r²SCAN-L gives orthorhombic PtFeMnTi (space group Pmmm, no. 47) a net moment of 1.15 μB/atom.
HSE06+D3 gives C6H11NO5 (space group P1) (at 2 GPa) a theoretical smallest direct gap of 6.692 eV.
MACE-MPA-0 (machine-learned potential) gives cubic InRu$_2$Ta (space group Fm$\bar{3}$m, no. 225) a volume of 16.1 Å³/atom.
GW (G₀W₀@HSE06) predicts that TaCs₂OCl₅ (space group I4mm, tetragonal) has a theoretical smallest direct gap of 6.179 eV.
SCAN gives cubic CdIr$_7$ (space group Fm$\bar{3}$m, no. 225) (remark: doubtful) a density of states within about 0.2 eV of the Fermi level of 0.764 states/eV per atom.
HSE gives rhombohedral InCsS$_2$ (space group R$\bar{3}$m, no. 166) (keeping the CsScS$_2$ lattice) a mean distance to the nearest neighbour of 2.835 Å and a mean distance from the In site to its 6 nearest neighbours of 2.647 Å.
HSE gives rhombohedral Be$_2$SrNa$_2$F$_8$ (space group R$\bar{3}$m, no. 166) a lattice constant a of 5.298 Å, a lattice constant c of 18.82 Å, a density of 3.307 g/cm³ and a mean distance to the nearest neighbour of 1.742 Å.
r²SCAN gives monoclinic Mo$_4$ZrHfO$_{16}$ (space group C2/m, no. 12) (remark: doubtful) a mean electron mass of 0.98 m_e.
r²SCAN gives AlB2N2As (space group P3m1) a volume of 10.1 Å³/atom.
PET-MAD-S 1.6+D3(BJ) (machine-learned potential) predicts that Kr (space group P63/mmc) (at 1.5 GPa) has a volume of 36.2 Å³/atom.
GGA-PBEsol gives monoclinic Ni$_7$Nb$_2$ (space group C2/m, no. 12) (under +3% shear between [100] and [010]) a theoretical band gap of 0.00 eV.
GGA-PBEsol predicts that rhombohedral InZnAsSe (space group R3m, no. 160) (+1.5% equibiaxial strain in (0001)) has a volume of 26.0 Å³/atom.
DD-RSH-CAM predicts that monoclinic ZrCu$_2$O$_3$ (space group P2$_1$/m, no. 11) has a theoretical band gap of 3.52 eV.
Experiment gives C8H26Ga2N4 (P-1) a volume of 9.65 Å³/atom (213 K, diffraction). HSE06+D3 gives triclinic C$_8$H$_{26}$Ga$_2$N$_4$ (space group P$\bar{1}$, no. 2) a volume of 8.4 Å³/atom.
MVS gives orthorhombic PtCo$_2$IrSi$_4$ (space group Pmmm, no. 47) a theoretical band gap of 0.00 eV.
MACE-MPA-0 (machine-learned potential) predicts that rhombohedral MoV$_2$NiO$_6$ (space group R3, no. 146) (remark: not the ground state; doubtful: it relaxed to a cell whose proportions differ from the given one's by over 8%; without LO-TO splitting) has a top optical phonon of 678 cm-1.
HSE gives orthorhombic Bi$_2$ZnBa$_2$ (space group Ibam, no. 72) (+1.2% uniaxial deformation along [010]) a longest distance from Ba to its first shell of neighbours of 3.692 Å and a mean transverse strain of -0.217 %.
rMS-RPBEl gives hexagonal CuBaSi (space group P6$_3$/mmc, no. 194) a volume of 25.5 Å³/atom.
AM05 gives cubic W$_5$Ti$_3$ (space group Im$\bar{3}$m, no. 229) a density of states within about 0.2 eV of the Fermi level of 1.306 states/eV per atom.
GGA-PBEsol predicts that monoclinic Ga$_4$In$_3$P$_6$As (space group Cm, no. 8) has an energy of formation of -0.29 eV/atom.
HSE03 predicts that Co3Ni2 (space group P4/mmm) (+0.75% biaxial strain in the (110) plane) has a theoretical band gap of 0.00 eV.
DFT-LDA gives triclinic C$_3$Se$_8$ (space group P$\bar{1}$, no. 2) a theoretical smallest direct gap of 1.147 eV.
r²SCAN gives tetragonal Nb$_7$Ge (space group I4/mmm, no. 139) (+3% strain along the [110] axis, no transverse cell relaxation) a density of states within about 0.2 eV of the Fermi level of 1.143 states/eV per atom, an energy relative to the unstrained cell of 10.32 meV/atom and a uniaxial stress, positive in tension of 6.375 GPa.
HSE predicts that Pd2BiTe (space group P-6m2) has a density of states within about 0.2 eV of the Fermi level of 0.385 states/eV per atom and a mean Fermi velocity of 6.598 10⁵ m/s.
DFT-LDA predicts that tetragonal PdCoSi$_4$ (space group P4/mmm, no. 123) has a density of states within about 0.2 eV of the Fermi level of 0.208 states/eV per atom.
Experiment gives In0.75Ga0.25P (P63mc) a band gap of 1.6 eV (nanostructure, 10 K, photoluminescence assigned to band-to-band emission). DFT-LDA gives tetragonal GaIn$_3$P$_4$ (space group I$\bar{4}$2m, no. 121) a theoretical band gap of 0.60 eV.
DD-RSH-CAM gives trigonal Ca$_6$SO$_2$F$_6$ (space group P$\bar{3}$1m, no. 162) a theoretical band gap of 7.85 eV.
r²SCAN predicts that monoclinic Pb$_3$Te$_2$Br$_2$ (space group C2/m, no. 12) has a volume of 38.3 Å³/atom.
GGA-PBEsol predicts that orthorhombic Sn$_2$Hg$_2$AsSb$_3$ (space group Amm2, no. 38) has a density of 6.801 g/cm³, a mean distance to the nearest neighbour of 2.711 Å, a lattice constant a of 9.111 Å, a lattice constant b of 9.067 Å and a lattice constant c of 12.76 Å.
DFT-LDA predicts that Fe6CoNi (space group P-6m2) has a net moment of 2.13 μB/atom.
SevenNet-0 (machine-learned potential) predicts that trigonal BiPbPO$_6$ (space group P312, no. 149) has a volume of 14.1 Å³/atom.
MACE-MPA-0 (machine-learned potential) predicts that tetragonal FeNaP (space group P4/nmm, no. 129) (at 3 gigapascals) has a volume of 15.4 Å³/atom.